{"compound": "yttrium trifluoride", "space_group": "Pm-3m, no. 221", "method": "PBE", "Poisson's ratio νH in the Hill approximation": 0.324}
{"compound": "Cd4Hg2S3Se3", "space_group": "P3m1, no. 156", "method": "PBEsol", "formation energy [eV atom⁻¹]": -0.47}
{"compound": "ordered Ta0.5Nb0.5Co2", "space_group": "P-6m2, no. 187", "system": "(0001) in-plane biaxial strain of -0.8%", "method": "PBE", "total magnetic moment per atom [μB/atom]": 0.21}
{"compound": "Hf4ZrNbN6", "space_group": "P3m1, no. 156", "method": "PBE", "theoretical bandgap energy [eV]": 0.00}
{"compound": "Sn3Ge4Se7", "space_group": "C2/m, no. 12", "method": "PET-OMat-S (machine-learned potential)", "formation energy [eV atom⁻¹]": -0.30}
{"compound": "BST50", "space_group": "Cm, no. 8", "system": "(001) in-plane biaxial strain of -1%", "method": "HSE06", "theoretical minimum direct band gap [eV]": 3.818, "experiment": "BaSrTi2O6 (alloy, Pm-3m): smallest direct gap = 3.96 eV (film, optical transmittance)"}
{"compound": "InAlO3", "space_group": "R3m, no. 160", "method": "AM05", "incompressibility [GPa]": 185}
{"compound": "GeSi2C2Sn", "space_group": "P3m1, no. 156", "method": "RPBE", "theoretical bandgap energy [eV]": 0.00}
{"compound": "Ge4SSe2Te", "space_group": "Pm", "method": "LDA", "remark": "doubtful", "me* [m0]": 0.24}
{"compound": "K2Ca2AsP", "space_group": "P4mm", "method": "PBE0@PBE", "theoretical minimum direct band gap [eV]": 2.919}
{"compound": "NbTi3Ge4Si4", "space_group": "C2", "method": "PET-OMat-S (machine-learned potential)", "wavenumber of the lowest-lying optical phonon at the Brillouin zone centre (negative if imaginary) [cm-1]": 98.04}
{"compound": "anatase-type stannic oxide", "space_group": "I41/amd, no. 141", "method": "HSE06@PBE", "theoretical bandgap energy [eV]": 3.32, "experiment": "SnO2 (phase not stated): band gap = 3.5 eV (approximate value, undoped n-type)"}
{"compound": "SnSi7", "space_group": "P-4m2", "system": "on the lattice of GeSi7", "method": "r2SCAN", "modulus of rigidity (Hill average) [GPa]": 61.62, "Hill-averaged Young's modulus [GPa]": 156.4, "single-crystal elastic constant C11 [GPa]": 204.6, "single-crystal elastic constant C12 [GPa]": 52.11, "single-crystal elastic constant C13 [GPa]": 82.49}
{"compound": "InVSe4", "space_group": "P21/c, no. 14", "system": "FM ordering", "method": "WC", "total magnetic moment per atom [μB/atom]": 0.25}
{"compound": "chalcopyrite MgSiN2", "space_group": "I-42d", "system": "+1% uniaxial strain along [110]", "method": "PET-OMAD-S+D3(BJ) (machine-learned potential)", "volume [Å3/atom]": 10.4}
{"compound": "Nb3Mo3C4", "space_group": "P4mm, no. 99", "system": "(001) in-plane biaxial strain of -0.8%", "method": "r2SCAN", "a-axis length [Å]": 3.108, "lattice parameter c [Å]": 12.60, "ρ [g/cm3]": 8.387, "mean distance to the closest neighbouring atom [Å]": 2.113, "minimum first-shell distance around Nb [Å]": 2.125, "longest Nb bond length in the first coordination shell [Å]": 2.198}